Simulation summary

Ti2FeIr2CuAl2 [P-4m2], Zn substituting for Cu, 1 in 4 by r²SCAN -> lattice parameter a 4.243 Å, c 6.032 Å, mean dopant-site bond length (CN = 8) 2.635 Å, change in average atomic volume 0.430 %
Hf<sub>2</sub>CrSi<sub>2</sub> [P4/mbm], tungsten-on-chromium substitution (W<sub>Cr</sub>), 1 in 6 by r²SCAN -> lattice parameter a 6.498 Å, c 3.795 Å, mean dopant-site bond length (CN = 4) 2.584 Å, change in average atomic volume 0.758 %
CuBSe<sub>2</sub> [C2/m], arsenic-on-selenium substitution (As<sub>Se</sub>) (4-fold site), 1 in 16 by r²SCAN -> lattice parameter a 10.05 Å, unit cell dimension b 7.287 Å, c 4.093 Å, mean dopant-site bond length (CN = 2) 2.080 Å, change in average atomic volume 0.283 %
AgCuF<sub>6</sub> [R-3] by PBEsol -> lattice parameter a 5.242 Å, c 13.53 Å, calculated density 4.415 g/cm^3, mean NN distance 1.900 Å, shortest interatomic distance 1.880 Å
CuSn2Sb3 [Cc], Bi substituting for Sn (site 2 of 2), 1 in 12 by r²SCAN -> lattice parameter a 7.780 Å, unit cell dimension b 13.46 Å, c 7.786 Å, mean dopant-site bond length (CN = 4) 3.003 Å, change in average atomic volume 0.906 %
Ta<sub>2</sub>Rh<sub>3</sub>Ni<sub>3</sub> [Pmmm] by PBEsol -> lattice parameter a 3.773 Å, unit cell dimension b 3.780 Å, c 7.369 Å
Mg14YSn [P-6m2] by r²SCAN -> lattice parameter a 6.498 Å, c 10.23 Å
HfTi2Si2 [P4/mbm] by r²SCAN -> lattice parameter a 6.887 Å, c 3.374 Å
Ag2Al2S3Te [C2], Cl substituting for S (site 1 of 2), 1 in 12 by r²SCAN -> lattice parameter a 12.05 Å, unit cell dimension b 5.831 Å, c 6.107 Å, mean dopant-site bond length (CN = 4) 3.021 Å, change in average atomic volume 2.309 %
LaAl [Cmcm] by r²SCAN -> lattice parameter a 9.481 Å, unit cell dimension b 7.791 Å, c 5.751 Å
KC<sub>2</sub>N<sub>2</sub>I [C2/m] by r²SCAN -> lattice parameter a 7.359 Å, unit cell dimension b 4.519 Å, c 9.030 Å, calculated density 2.415 g/cm^3, mean NN distance 1.633 Å, I–neighbour distance averaged over the 2 closest atoms 2.273 Å
WMo<sub>3</sub>Se<sub>3</sub>Te<sub>5</sub> [P3m1], antimony-on-selenium substitution (Sb<sub>Se</sub>) (site 2 of 3), 1 in 9 by rev-vdW-DF2 -> lattice parameter a 3.466 Å, c 27.11 Å, mean dopant-site bond length (CN = 3) 2.746 Å, change in average atomic volume 0.088 %
Bi2Te3-type indium(III) telluride, phosphorus-on-indium substitution (P<sub>In</sub>), 1 in 14 by r2SCAN+rVV10 -> lattice parameter a 4.245 Å, c 30.70 Å, mean dopant-site bond length (CN = 6) 3.044 Å, change in average atomic volume 3.597 %
UNi<sub>4</sub>Zn [F-43m], lithium-on-zinc substitution (Li<sub>Zn</sub>), 1 in 4 by r²SCAN -> lattice parameter a 6.787 Å, mean dopant-site bond length (CN = 16) 2.836 Å, change in average atomic volume -0.224 %
ScIn<sub>3</sub>GaN<sub>5</sub> [R3m] by HSE06 -> lattice parameter a 3.443 Å, c 42.14 Å, calculated density 6.094 g/cm^3, mean NN distance 2.071 Å, shortest interatomic distance 1.927 Å
Ti<sub>3</sub>VMn<sub>4</sub> [P4/mmm] by r²SCAN -> lattice parameter a 2.928 Å, c 11.78 Å
Y5Ge3O [P63/mcm], Lu substituting for Y (8-fold site), 1 in 20 by r²SCAN -> lattice parameter a 8.422 Å, c 6.271 Å, mean dopant-site bond length (CN = 8) 3.023 Å, change in average atomic volume -0.489 %
ScHfPt<sub>4</sub>Si<sub>2</sub> [Amm2], germanium-on-silicon substitution (Ge<sub>Si</sub>) (next to 3 Hf and 6 Pt), 12.5% Ge by r²SCAN -> lattice parameter a 6.926 Å, unit cell dimension b 3.789 Å, c 9.738 Å, mean dopant-site bond length (CN = 9) 2.636 Å, change in average atomic volume 0.603 %
pyrite-type cobalt phosphosulfide, chlorine-on-sulfur substitution (Cl<sub>S</sub>), 1 in 8 by r²SCAN -> lattice parameter a 5.426 Å, mean dopant-site bond length (CN = 4) 2.325 Å, change in average atomic volume 1.146 %
cubic cesium cadmium bromide by r²SCAN -> lattice parameter a 5.545 Å, calculated density 4.724 g/cm^3, mean NN distance 3.002 Å, Br–neighbour distance averaged over the 2 closest atoms 2.773 Å [lab value: a = 5.33 Å (diffraction); CsCdBr3 (hexagonal, P63/mmc): density 4.77 g/cm³]
Ag6GaAl [P4/mmm], Li substituting for Ag (next to 8 Ag and 4 Ga), 1 in 24 by r²SCAN -> lattice parameter a 4.063 Å, c 8.076 Å, mean dopant-site bond length (CN = 12) 2.852 Å, change in average atomic volume -0.671 %
rutile-type nickel(II) fluoride, antimony-on-nickel substitution (Sb<sub>Ni</sub>), 1 in 8 by r²SCAN -> lattice parameter a 4.726 Å, c 3.186 Å, mean dopant-site bond length (CN = 6) 2.199 Å, change in average atomic volume 7.535 %
zinc silicate-I by r²SCAN -> lattice parameter a 13.94 Å, c 9.288 Å [lab value: a = 13.94, c = 9.309 Å (willemite, phenacite type)]
CaNiGe [P4/nmm] by r²SCAN -> lattice parameter a 4.165 Å, c 6.600 Å [lab value: a = 4.193, c = 6.626 Å (X-ray diffraction)]